DFT results

* MgCdO2 in R-3m, rhombohedral: DD-RSH-CAM with spin-orbit coupling offset of the lowest direct gap above the band gap calculated with DD-RSH-CAM 0.50 eV
* K2ZrO3 in Pnma: derived from HSE06, and from the study of self-trapping (r²SCAN, with the carrier's self-interaction removed), with any spin-orbit correction calculated electron polaron level relative to the valence band maximum, with any spin-orbit correction to Eg 4.28 eV
* Tl24CaZn7Cl40 in I-4m2, (100) surface: DFT (r2SCAN) surface energy σ 0.2 J/m^2
* CeThN2 in R-3m, rhombohedral: r²SCAN+rVV10 cell volume per atom 17 A^3/atom
* β-ZnP2: hybrid DFT (HSE06) cell volume per atom 20 A^3/atom [experiment: ZnP2 (P41212): volume 19.99 Å³/atom (diffraction)]
* Sc15RhMo8O48 in Fmm2, orthorhombic: DFT (r2SCAN) cell volume per atom 12 A^3/atom
* half-Heusler ScPtSb: r²SCAN+rVV10 ρ_calc 9.47 g/cm³, energy relative to the most stable decomposition products -250 meV atom⁻¹, cohesive energy of the solid 5.67 eV per atom
* Ca48TiGe7O64 in Fm-3m, cubic: hybrid DFT (HSE06) calculated band gap 4.5 eV
* CdZn26S27 in F-43m: r²SCANh total magnetic moment per atom 0.0 μB/atom
* ScZr7 in Immm, orthorhombic: DFT (r2SCAN) shear modulus 47 GPa, E 120 GPa
* CdInPS in R3m, Co on In's site: r²SCAN+rVV10, against HSE06's band edges donor ionisation energy (EC − ED) 1.46 eV, acceptor level above the VBM 0.58 eV, depth of the defect's deepest level from the nearer band edge 0.58 eV, defect emission peak energy 0.82 eV, classical energy barrier to non-radiative capture at the defect 0.93 eV
* Ca2NiPtP2 in Pmc21, orthorhombic, Ag_i: DFT (r2SCAN) interstitial silver binding energy -1.73 eV, lattice volume expansion due to a single silver interstitial 13.2 Å3, ΔM_tot of the cell on adding one Ag atom 0.00 Bohr magnetons
* In2ZrSe3 in P21/m, monoclinic: G0W0@r²SCAN (with r²SCAN's spin-orbit coupling added) smallest direct bandgap in single-shot GW (G₀W₀) with spin–orbit effects 0.66 eV, calculated direct QP gap minus fundamental QP gap (G_0W_0, SOC included) 0.10 eV
* SrMg2N2 in P-3m1, trigonal: hybrid DFT (HSE06) calculated minimum direct band gap 2.91 eV, calculated electronic band gap Eg with SOC included 2.90 eV
* Sc2AgAl in P4/mmm, tetragonal, (001) facet: DFT (r2SCAN) surface energy σ 1.4 J/m^2
* Mg2Mn2Nb2O9 in P-3c1, trigonal, ion: Cu, by: interstitial, directions: 1: HSE06 (on a learned potential's structures, which DFT didn't relax again where its forces were small, with any size correction from that potential's own relaxations, and in HSE06's lattice) (remark: here with no correction for the supercell's size) HSE06 migration barrier of interstitial Cu along the lowest-energy path 0.536 eV
* CaVSiO5 in P21/c: r²SCANh total magnetic moment per atom 0.0 μB/atom
* half-Heusler ZrPdSn: r²SCANh calculated minimum direct band gap 1.68 eV, calculated electronic band gap Eg with SOC included 0.85 eV, ρ_calc 8.24 g/cm³, energy relative to the most stable decomposition products -175 meV atom⁻¹ [experiment: density 8.32 g/cm³ (AgAsMg type, powder, X-ray density)]
* ZrMnAl in Amm2, orthorhombic, (100) facet: DFT (r2SCAN) (remark: on the MnAl2 side of (100), next to Mn) r2SCAN activation energy for CH4 dissociation from the gas phase 1.148 eV, ETS for CH4 dissociation in r2SCAN 1.15 eV
* AlVO3 in R-3, rhombohedral, (0001) facet: DFT (r2SCAN) surface energy σ 1.9 J/m^2
* La2Rh4P3 in P-62m: DFT (r2SCAN) ρ_calc 8.28 g/cm³, energy relative to the most stable decomposition products 82 meV atom⁻¹, cohesive energy of the solid 5.59 eV per atom, total DOS at the Fermi energy 0.31 per eV per atom
* SrNd63 in Fm-3m, cubic: DFT (r2SCAN) ΔHf 0.0 eV per atom
* Cd4ZnTe5 in R3m, rhombohedral: DFT (r2SCAN) cell volume per atom 34 A^3/atom
* CsTmW2O8 in C2/c, monoclinic: hybrid DFT (HSE06) ΔHf -2.5 eV per atom
* antiperovskite Tb3AlC: DFT (r2SCAN) (remark: 4f moments left out) total magnetic moment per atom 0.0 μB/atom
* α-ZrSb2, (051) facet: DFT (r2SCAN) surface energy σ 0.9 J/m^2
* eta-Ti4Zn2N: r²SCAN+rVV10 shear modulus 73 GPa, E 191 GPa
* ScGaO3 in P63cm: a search for surface states (r²SCAN) calculated energy depth to which empty surface states extend into the bandgap 0.10 eV, calculated extent of occupied surface states into the band gap 0.18 eV, calculated energy range of the band gap covered by surface states 0.28 eV
* BeGeAs2 in I-42d: optB86b-vdW ρ_calc 4.83 g/cm³, energy relative to the most stable decomposition products -55 meV atom⁻¹
* Hf2TaGe2 in P4/mbm, tetragonal: DFT (r2SCAN) ΔHf -0.7 eV per atom
* ZnMnGe2O6 in C2/c: r²SCAN+U shear modulus 39 GPa, E 102 GPa
* BaCaSi in Pnma, orthorhombic, (201) facet: DFT (r2SCAN) surface energy σ 0.7 J/m^2